DFT results

We ran MACE-MPA-0 (machine-learned potential) on Ag₂Al intermetallic in Cmc2₁, No. 36 and found that its heat of formation is -0.05 eV per atom.

We ran PBEsol on Cd₃Sn intermetallic in Pm-3m, No. 221 and found that its density is 8.342 g/cc, its nearest-neighbor distance averaged over all atoms is 3.178 angstrom, its lattice parameter a is 4.494 angstrom and its mean Cd-site bond distance (CN = 12) is 3.178 angstrom.

When the silver indium gallium telluride Ag₃In₂GaTe₆ in C2, No. 5 is calculated with r2SCAN+D3(BJ), the heat of formation is -0.31 eV per atom.

We ran HSE06+D3(BJ) on BrF5 in Cmc21 and found that its average volume per atom is 16.0 Å³ per atom.

We ran HSE12 on ordered Lu₂CS₀.₅Se₀.₅ in P-6m2, No. 187 (remark: doubtful) and found that its calculated min. direct gap is 1.366 eV.

We ran PBEsol on manganese aluminum in P4/mmm, No. 123 (at 10 GPa) and found that its lattice parameter a is 2.896 angstrom, its c lattice constant is 2.793 angstrom, its density is 5.805 g/cc, its nearest-neighbor distance averaged over all atoms is 2.479 angstrom, its minimum first-shell distance around Al is 2.479 angstrom and its distance from Al to its farthest first-shell neighbor is 2.479 angstrom. Measurements on MnAl (P4/mmm) at ambient pressure find a = 2.773, c = 3.608 Å (powder, synchrotron X-ray diffraction). Measurements on MnAl (τ (L1_0), P4/mmm) at ambient pressure find a density of 5.2 g/cm³.

We ran mTASK on the silver copper chloride AgCuCl₆ in P312, No. 149 and found that its DOS within ~0.2 eV of E_F is 0.693 states/eV per atom.

When ScCuNiSn intermetallic in F-43m, No. 216 is calculated with MS2, the heat of formation is -0.50 eV per atom.

When Ta3Nb2CN4 in P3m1 is calculated with SevenNet-l3i5 (machine-learned potential), the elastic modulus C44 is 152.1 GPa, the VRH Poisson's ratio is 0.278, the polycrystalline longitudinal sound velocity is 6.890 km s⁻¹, the transverse elastic wave velocity in the polycrystal is 3.823 km s⁻¹ and the elastic Debye temperature θ_D is 568.0 K.

When NbIr3 in Pm-3m (+2% uniaxial strain along [110]) is calculated with HSE06, the lowest zone-center optical phonon frequency (negative if imaginary) is 127.8 cm⁻¹.

When SrZnSn intermetallic in P6₃/mmc, No. 194 is calculated with PBEsol, the heat of formation is -0.54 eV per atom.

When Mg₄RhCu intermetallic in P4/mmm, No. 123 is calculated with SevenNet-l3i5 (machine-learned potential), the elastic modulus C44 is 40.35 GPa, the VRH Poisson's ratio is 0.347, the polycrystalline longitudinal sound velocity is 4.696 km s⁻¹, the transverse elastic wave velocity in the polycrystal is 2.274 km s⁻¹ and the elastic Debye temperature θ_D is 293.9 K.